Experimentally, PbNb2O6 (R3m) has a volume of 13.62 Å³/atom (diffraction). Within r2SCAN, rhombohedral PbNb2O6 (No. 160) is found to have a volume per atom of 13.8 Å³ per atom. NaGaTe2 (I4/mcm) was studied in r2SCAN+rVV10, where its volume per atom equals 28.3 Å³ per atom. Within PBEsol, MgNi4As2 (P42/mnm) is found to have a volume per atom of 13.2 Å³ per atom. MnCoCuGe2 (P3m1) was studied in r2SCAN, where its volume per atom equals 14.1 Å³ per atom.